As measured, unstrained Ta2O5 (Pmmm) has a volume of 12.73 Å³/atom (diffraction). At the PBEsol level, Ta2O5 in Cmmm (-2% biaxial strain in the (100) plane) shows a volume per atom of 13.5 Å³/atom.
As measured, unstrained AlNdSi (noncentrosymmetric tetragonal I4_1md, I41md) has a saturation moment per atom of 0.9667 μB (single crystal, in a saturating field, 2 K, magnetometry). According to PBE, AlNdSi in I41md, tetragonal (ε_biax = -1.5% in the (001) plane) has a magnetic moment per atom of 1.17 μ_B/atom.
At the PET-OMat-S+D3(BJ) (machine-learned potential) level, ScBiSe2Te in R3m (remark: without LO-TO splitting) shows a highest-frequency Γ mode without LO–TO splitting of 251 cm^-1.
According to PET-OMAD-S (machine-learned potential), B5P6Sb in Cm, monoclinic has a volume per atom of 13.9 Å³/atom.
According to PBE, Ca4LaCo5 in P21/m has a maximum site-projected spin moment of 1.150 μ_B.
At the r2SCAN level, pilsenite (Bi4Te3) in R-3m shows a calculated energy gap of 0.00 eV.
At the PBEsol level, TaSbO5 in P1 (P1 order with 67% unlike pairs) shows a mass per unit volume of 6.600 g/cc, a mean nearest-neighbour distance of 1.927 Å, a lattice parameter a of 5.446 Å, a unit cell dimension b of 6.772 Å and a cell length c of 8.579 Å.
At the r2SCAN level, Ag2BaO7V2 in I4/mmm, tetragonal shows a maximum site-projected spin moment of 0.000 μ_B.
At the WC level, CoPZr in F-43m, cubic shows a volume per atom of 15.0 Å³/atom.
At the TPSS level, chromium(II) iodide in P21, monoclinic (-3% strain applied along the [100] axis) (remark: doubtful) shows an orientationally averaged effective hole mass (harmonic average) of 1.949 m0.
At the WC level, MoRuV2 in Fm-3m, cubic (at 1.5 gigapascals) shows a volume per atom of 13.5 Å³/atom.
According to LDA, Cd2MgS5Sn2 in Imm2, orthorhombic (ε_biax = +1.6% in the (010) plane) has a N(E) within ~0.2 eV of E_F of 0.138 states/eV per atom, an E_strain of 5.246 meV/atom and a direction-averaged in-plane stress σ_ip (positive for tension) of 2.448 GPa.
At the r2SCAN level, Al8CuMo2Ni in P4/mmm, tetragonal ((100)-plane biaxial strain: -3.6%, cell clamped out of plane) shows a N(E) within ~0.4 eV of E_F of 0.183 states/eV per atom, an E_strain of 44.09 meV/atom and a direction-averaged in-plane stress σ_ip (positive for tension) of -12.32 GPa.
According to LDA, AlLa2O6Ru in Fm-3m, cubic (remark: doubtful) has a volume per atom of 11.1 Å³/atom.
According to PBE+D3(BJ), Cd2O4SnZn in Amm2, orthorhombic (at 6 gigapascals) (remark: doubtful: the gap is so narrow that the bands may be crossed or inverted) has a calculated energy gap of 0.04 eV.
According to r2SCAN, C3Mo2SiZr2 in P63mc, hexagonal (+1.5% strain applied along the [1-100] axis) has a N(E) within ~0.4 eV of E_F of 0.360 states/eV per atom, an E_strain of 2.688 meV/atom and an axial stress under uniaxial loading (tensile positive) of 4.359 GPa.